First-principles data

r²SCAN gives Ag1 Pt7 (Fm-3m) a lowest optical phonon frequency at Γ (imaginary shown as negative) of 86.28 cm-1. r2SCAN+D3(BJ) gives S2 Se5 Te1 Zr4 (P3m1) (remark: without LO-TO splitting) a highest-frequency Γ mode without LO–TO splitting of 312 cm-1. GW (G₀W₀@r2SCAN) gives Ga3 Ge2 O14 Sb1 Sr3 (P321) (biaxially strained by +1.5% in the (0001) plane) a theoretical VBM–CBM gap of 5.49 eV. HSE06 predicts that Ag1 Ba1 Bi1 S2 Se1 (Pm) has a volume per atom of 27.4 Å3/atom. PBEsol+D3(BJ) gives Au1 Be2 Ga1 Se4 (I-42m) a volume per atom of 19.8 Å3/atom. PET-OMat-S (machine-learned potential) gives Bi2 Pd1 Pt2 (R-3m) an incompressibility of 108 GPa. In the lab, unstrained BaSiO3 (amorphous) shows a refractive index of 1.646 (at 589 nm). r²SCAN gives 9R-barium metasilicate (uniaxial [1-100] strain of -1.5%) a lowest optical phonon frequency at Γ (imaginary shown as negative) of 111.8 cm-1, a one-third of the trace of the high-frequency dielectric tensor of 3.669 and a static refractive index n(0) averaged over directions of 1.915. LDA gives K2NaIrH6 (Fm-3m) (+0.8% biaxial strain in the (110) plane) an E_strain of 0.285 meV per atom and a direction-averaged in-plane stress σip (positive for tension) of 0.604 GPa. SOGGA gives Mo1 Pt6 Zn1 (P4/mmm) a formation enthalpy of -0.35 eV atom⁻¹. PET-OMat-S (machine-learned potential) predicts that Al1 Ir1 Nb1 Ti1 (F-43m) (same cell size and shape as NbIrCuAl) has a lowest optical phonon frequency at Γ (imaginary shown as negative) of 159.3 cm-1. PBEsol gives I6 K1 La1 Na2 (R3) (biaxially strained by +1.5% in the (0001) plane) a static dielectric constant ε0 of 7.1. r2SCAN+D3(BJ) predicts that Ga2 Se1 Te2 (Cm) (remark: doubtful: the cell and its end members may not have kept one structure) has a ΔH_mix relative to Ga2Se3 (C2/m) and Ga2Te3 (C2/m) of 23.60 meV per atom. Experiment gives Na2TeO4 (Pbcn) a volume of 13.22 Å³/atom (diffraction). r²SCAN predicts that sodium tellurate (I-42m) has a volume per atom of 18.9 Å3/atom. GFN1-xTB (tight binding) predicts that As1 Ga2 In1 P2 (I-4m2) has a single-crystal elastic constant C44 of 42.26 GPa, a Voigt-Reuss-Hill Poisson ratio ν_VRH of 0.299, an empirically estimated Vickers hardness of 4.880 GPa, a speed of sound (longitudinal, polycrystalline) of 4.963 km s⁻¹, a polycrystalline shear wave velocity of 2.657 km s⁻¹ and a θD from elastic constants of 307.8 K. r²SCAN gives Pd2 Ti3 W1 (Cmmm) (pressure: 3 GPa) a maximum distance from Pd to its first-shell neighbors of 3.201 angstrom and a change in cell volume of -1.621 %. LDA+U predicts that NiTeO (P4/nmm) (remark: doubtful: a missing or small moment may come from starting with too little spin, or none) has a density of electronic states g(E) within roughly 0.4 eV on either side of the Fermi level of 0.656 states/eV per atom. optB86b-vdW gives Co1 Ge1 Pt1 (F-43m) (same cell size and shape as RhPtGe) (remark: doubtful) a magnetic moment per atom of 0.00 Bohr magnetons per atom. MACE-MPA-0 (machine-learned potential) gives Al3 Ba1 Mg1 (F222) a volume per atom of 25.3 Å3/atom. EAM (force field) predicts that Ag3 Pd5 (Cmmm) (remark: without LO-TO splitting) has a highest-frequency Γ mode without LO–TO splitting of 202 cm-1. r²SCAN predicts that PbSi3CGe3 (Amm2) (+1.5% biaxial strain in the (010) plane) (remark: without LO-TO splitting) has a highest-frequency Γ mode without LO–TO splitting of 602 cm-1. r²SCAN predicts that ordered MgS0.2Se0.8 (I4/mmm) (biaxially strained by -0.75% in the (001) plane) has an a-axis length of 3.807 angstrom, a c-axis lattice parameter of 27.21 angstrom, a theoretical density of 3.953 g/cm³, a mean nearest-neighbour distance of 2.663 angstrom, a min. Se–1NN distance of 2.678 angstrom and a maximum distance from Se to its first-shell neighbors of 2.801 angstrom. DD-r2SCANH predicts that In1 Na1 Se2 (C2) (same cell size and shape as NaInS2) has a theoretical lowest direct band-gap energy E_dir of 2.690 eV. PBEsol predicts that Au1 Hf1 Zn4 (P6/mmm) has a density of electronic states g(E) within roughly 0.2 eV on either side of the Fermi level of 0.356 states/eV per atom, a G_VRH of 49.55 GPa, a Hill-averaged Young's modulus of 131.3 GPa, a single-crystal elastic constant C11 of 216.9 GPa, a single-crystal elastic constant C12 of 80.84 GPa and a single-crystal elastic constant C13 of 81.15 GPa. HSE06 predicts that Y8Ru2CoNi (P422) has a theoretical VBM–CBM gap of 0.00 eV. WC gives Ga1 Ir2 Zn1 (Fm-3m) a density of electronic states g(E) within roughly 0.2 eV on either side of the Fermi level of 0.240 states/eV per atom and a Fermi-surface average of vF of 9.704 10⁵ m/s. optB86b-vdW gives C7 Si4 Ti3 (R3m) (biaxially strained by +1% in the (10-10) plane) a theoretical lowest direct band-gap energy E_dir of 1.191 eV. HSE06 predicts that K1 N4 Na1 Ti1 W1 (I-4) has a theoretical VBM–CBM gap of 3.33 eV. HSE06 predicts that BaB2HfO6 (R-3) has a formation enthalpy of -3.09 eV atom⁻¹. SCAN+rVV10 gives TiIrRhIn (I-4m2) (+1% biaxial strain in the (001) plane) a volume per atom of 15.4 Å3/atom. rev-vdW-DF2 gives In1 Mg1 Ni2 (P4/mmm) a density of electronic states g(E) within roughly 0.2 eV on either side of the Fermi level of 0.592 states/eV per atom and a Fermi-surface average of vF of 5.015 10⁵ m/s. HSE06 predicts that Cu2ZnSnS4 (P-42m) has a theoretical VBM–CBM gap of 1.16 eV. LDA gives Bi2 Na2 O2 S1 Se1 (P4mm) (uniaxial [001] strain of +0.75%) a volume per atom of 18.7 Å3/atom.